Calculated properties

According to SevenNet-l3i5 (machine-learned potential), ordered Ga₁.₅Al₀.₅O₃ (space group Cm) has an average volume per atom of 10.6 Å3/atom.
According to PET-MAD-S 1.6 (machine-learned potential), Ga3AlP2As2 (space group P3m1) has an average volume per atom of 21.6 Å3/atom.
According to PET-OMAD-S (machine-learned potential), YTaO4 (space group P-4m2) (at 7.5 GPa) has an average volume per atom of 10.8 Å3/atom. Measurements on YTaO4 (P2/c) at ambient pressure find a volume of 12.25 Å³/atom (diffraction).
According to LDA, Zn₂PI (space group P3m1) has an average volume per atom of 24.2 Å3/atom.
At the PET-OMAD-S (machine-learned potential) level, Sr3Ca3Au2Hg2 (space group Amm2) (-1% biaxial strain in the (001) plane) shows an average volume per atom of 30.1 Å3/atom.
At the vdW-DF-cx level, LuIn3 (space group Pm-3m) shows an average volume per atom of 23.5 Å3/atom. In the lab, it shows a volume of 23.59 Å³/atom (diffraction).
According to vdW-DF-C09, Pt (space group Fm-3m) has an average volume per atom of 15.1 Å3/atom. In the lab, it shows a volume of 15.09 Å³/atom (diffraction).
According to MACE-MPA-0 (machine-learned potential), HfWSi₄ (space group F222) has an average volume per atom of 14.8 Å3/atom.
At the PBEsol level, Nb₅Ge₃ (space group I4/mcm) shows an average volume per atom of 16.3 Å3/atom.
According to PET-MAD-S 1.6 (machine-learned potential), YPd3Ge (space group P4mm) (+3% biaxial strain in the (001) plane) has an average volume per atom of 18.9 Å3/atom.
At the r2SCAN level, pyrite-type platinum diantimonide (space group Pa3̄) (+3% isotropic strain within the (001) plane) shows an average volume per atom of 24.0 Å3/atom. When unstrained PtSb2 (Pa-3) is measured, the volume is 22.28 Å³/atom (diffraction).
At the r2SCAN level, Zn₄ZrSb₂As₂ (space group P4/mmm) (+3% isotropic strain within the (001) plane) shows an average volume per atom of 23.4 Å3/atom.
According to PET-OMAD-S+D3(BJ) (machine-learned potential), wittichenite Cu₃BiS₃ (-2.4% isotropic strain within the (100) plane) has an average volume per atom of 16.6 Å3/atom. Experiment gives unstrained Cu3BiS3 (P212121) a volume of 19.26 Å³/atom (diffraction).
According to r2SCAN+D3(BJ), ordered In₀.₇₅Ga₀.₂₅Te (space group P3m1) (-3% isotropic strain within the (0001) plane) has an average volume per atom of 33.1 Å3/atom.
According to PBEsol, TaW₂Ge₃Si₃ (space group I4mm) has an average volume per atom of 14.4 Å3/atom.
According to PET-MAD-S 1.6 (machine-learned potential), Sb₂O₅ (antimony pentoxide) (space group P2₁/c) has an average volume per atom of 11.5 Å3/atom. When Sb2O5 (C2/c) is measured, the volume is 11.37 Å³/atom (diffraction).